DFT results

SrBrI, two-dimensional structure by MACE-MPA-0 (machine-learned potential) -> lowest optical-branch frequency at the BZ center (negative for an imaginary mode) 71.82 cm^-1
willemite-II Si₃N₄ [I4̄3d] by PBE+D3(BJ) -> volume per atom 9.6 A^3/atom; vs experiment: Si3N4 (P63/m): volume = 10.39 Å³/atom (150 K, diffraction)
alpha-PbO2-type SnO₂ by AM05 -> calculated band gap 1.25 eV; vs experiment: SnO2 (Pbcn): band gap = 3.74 eV (film, optical transmission)
TiZrN₂ [P4/mmm], ε_[001] = -0.5%, uniaxial by r2SCAN meta-GGA -> electronic DOS in a window of about ±0.2 eV centered on the Fermi energy 0.411 states/eV per atom
Al₂RuMo₅ [P4̄m2], (110) plane strained biaxially by -0.8% by DFT (PBEsol) (remark: doubtful) -> electronic DOS in a window of about ±0.2 eV centered on the Fermi energy 0.585 states/eV per atom
CsCl-type LaHg [Pm-3m] by DFT (PBEsol) -> volume per atom 28.5 A^3/atom; vs experiment: volume = 28.85 Å³/atom (diffraction)
w-BN by PET-OMat-S (machine-learned potential) (remark: doubtful: it includes the strain energy of another functional's geometry) -> E_form -1.25 eV per atom; vs experiment: formation enthalpy = -263.2 kJ/mol (powder, 298.15 K, fluorine bomb calorimetry)
fluorite-type NiSi₂ by r2SCAN meta-GGA -> volume per atom 13.0 A^3/atom; vs experiment: volume = 13.17 Å³/atom (diffraction)
ScInAl2O6 [R3] by DFT (PBE) -> length of lattice vector a 5.155 Å, unit-cell parameter c 13.43 Å, calculated density 4.991 g/cm^3, average distance from each atom to its closest neighbor 1.940 Å, minimum first-shell coordination distance d_min of Al 1.895 Å, longest Al bond length in the first coordination shell 2.014 Å
Mg₇SiN₆ [Ibam], (001) plane strained biaxially by -1.6% by MACE-MPA-0+D3(BJ) (machine-learned potential) -> E(ε) − E(0) 4.422 meV/atom, ⟨σ_∥⟩ (tension positive) -4.038 GPa
RuRe [P3m1] by DFT (PBEsol) -> calculated band gap 0.00 eV
low quartz (SiO₂), ε_[0001] = +2%, uniaxial by HSE06@PBE -> calculated band gap 7.62 eV; vs experiment: unstrained SiO2 (hexagonal, P3121): band gap = 8.9 eV (direct)